Within DFT-PBEsol, CuSr₂Si₂O₇ (space group P4̄2₁m, no. 113) is found to have an energy of formation of -2.62 eV per atom.

AgScTe₂ (space group P4̄2₁m, no. 113) was studied in PET-OMat-S+D3(BJ) (machine-learned potential), where its energy of formation equals -0.80 eV per atom.

Within DFT-PBEsol, PtRhScMg (space group P4̄2m, no. 111) is found to have an energy of formation of -0.91 eV per atom.

In₃PAs₂ (space group P3̄m1, no. 164) was studied in DFT-PBEsol, where its energy of formation equals -0.05 eV per atom.

Within DFT-r2SCAN, Ta2V2C3 (space group C2/m) is found to have an energy of formation of -0.73 eV per atom.

Cu₇Nb₆ (space group R3̄m, no. 166) was studied in DFT-HSE06 (remark: doubtful: it includes the strain energy of another functional's geometry), where its energy of formation equals 0.12 eV per atom.

Within DFT-HSE06, Cs2ZnSnTeSe3 (space group Cm) is found to have an energy of formation of -0.89 eV per atom.

Within DFT-r2SCAN, CuAg₈ (space group P3̄1m, no. 162) is found to have an energy of formation of 0.04 eV per atom.

Within WC, ruthenium monoboride (RuB) (space group I4₁md, no. 109) (remark: doubtful: it includes the strain energy of another functional's geometry) is found to have an energy of formation of -0.27 eV per atom.

BaIrAl4 (space group Pmma) was studied in DFT-r2SCAN, where its energy of formation equals -0.60 eV per atom.

Within PET-MAD-S 1.6 (machine-learned potential), RhTa (space group P2/m, no. 10) is found to have an energy of formation of -0.47 eV per atom.

In₃Ni₂ (space group P3̄m1, no. 164) was studied in DFT-PBEsol, where its energy of formation equals -0.20 eV per atom. In experiments on it, the formation enthalpy is -0.2147 eV/atom (298.15 K, experimental value quoted from Schmid).

Ti2W (space group P21/m) was studied in r2SCAN+SOC (remark: doubtful: it includes the strain energy of another functional's geometry), where its energy of formation equals 0.04 eV per atom.

Within DFT-r2SCAN, HfZr2Ru9C3 (space group P-3m1) is found to have an energy of formation of -0.41 eV per atom.

Au₂Rh₃IrLa₄ (space group Cm, no. 8) was studied in r2SCAN+SOC (remark: doubtful: it includes the strain energy of another functional's geometry), where its energy of formation equals -0.79 eV per atom.

Within rev-vdW-DF2, WNbSe₂Te₂ (space group Cm, no. 8) (remark: doubtful: it includes the strain energy of another functional's geometry) is found to have an energy of formation of -0.40 eV per atom.